Simulation summary

According to PBE, wurtzite cadmium sulfide (No. 186) has a bulk modulus of 54 GPa. Experimentally, CdS (P63mc) has a bulk modulus of 62.7 GPa (greenockite, single crystal, 298 K, adiabatic). At the r2SCAN level, tetragonal ThIn₄C₄ (No. 87) shows a bulk modulus of 126 GPa. At the EAM (force field) level, L10 iron platinum (No. 123) shows a bulk modulus of 214 GPa. Measurements on FePt (L1_0 tetragonal, P4/mmm) find a bulk modulus of 231 GPa (300 K, high-pressure synchrotron powder XRD). According to PBE, In2AlP3 (P3m1) has a bulk modulus of 66 GPa. At the PET-OMat-S+D3(BJ) (machine-learned potential) level, monoclinic zirconium trisulfide (ZrS₃) (No. 11) shows a bulk modulus of 43 GPa. At the MACE-MPA-0 (machine-learned potential) level, Sr2HgB2O6 (R-3m) shows a bulk modulus of 89 GPa. According to PBEsol, tetragonal Ba₂TiPbO₆ (No. 123) has a bulk modulus of 147 GPa. At the PET-OMat-S (machine-learned potential) level, trigonal Al₂CS (No. 156) shows a bulk modulus of 90 GPa.